C10H8Cl2N2OPb (C2): calculated and measured properties

### Volume
| source | value | notes |
|---|---|---|
| measured | 12.71 Å³/atom | 293 K, diffraction |
| r²SCAN+rVV10 | 12.22 Å³/atom | calculated |